{"compound": "monoclinic AgNCO", "space_group": "P2₁/m", "system": "Ni substituting for Ag, substitution level 1/8", "method": "HSE06", "remark": "doubtful", "calculated largest spacing between adjacent energy levels near the Fermi level [eV]": 3.099}
{"compound": "In4Al3P2As5", "space_group": "P1", "system": "neutral As-on-Al antisite (next to 4 As), 28-atom cell", "method": "HSE06", "calculated largest spacing between adjacent energy levels near the Fermi level [eV]": 0.501, "calculated energy gap between occupied and unoccupied states [eV]": 0.501}
{"compound": "MgTe", "space_group": "F-43m", "method": "HSE06", "calculated largest spacing between adjacent energy levels near the Fermi level [eV]": 3.287, "calculated energy gap between occupied and unoccupied states [eV]": 3.287, "expt.": "band gap 3.6 eV"}
{"compound": "tetragonal SnCdCu₂Te₄", "space_group": "I-42m", "method": "r2SCAN+D3(BJ)", "calculated largest spacing between adjacent energy levels near the Fermi level [eV]": 0.430, "calculated energy gap between occupied and unoccupied states [eV]": 0.217}
{"compound": "K4CdCl6", "space_group": "R-3c", "method": "HSE06", "calculated largest spacing between adjacent energy levels near the Fermi level [eV]": 5.487, "calculated energy gap between occupied and unoccupied states [eV]": 5.487}
{"compound": "monoclinic Ge₆STe₅", "space_group": "Pm", "method": "HSE06", "calculated largest spacing between adjacent energy levels near the Fermi level [eV]": 0.481, "calculated energy gap between occupied and unoccupied states [eV]": 0.481}
{"compound": "monoclinic ZnCd₃Se₂Te₂", "space_group": "Pm", "system": "neutral vacancy on the Te sublattice (next to 2 Cd and 2 Zn), calculated in a cell of 32 atoms", "method": "DD-RSH-CAM", "calculated largest spacing between adjacent energy levels near the Fermi level [eV]": 2.189, "calculated energy gap between occupied and unoccupied states [eV]": 2.189}
{"compound": "orthorhombic Y₂SSe₂", "space_group": "Cmcm", "system": "neutral interstitial He, calculated in a cell of 30 atoms", "method": "r2SCAN+D3(BJ)", "calculated largest spacing between adjacent energy levels near the Fermi level [eV]": 0.969, "calculated energy gap between occupied and unoccupied states [eV]": 0.969}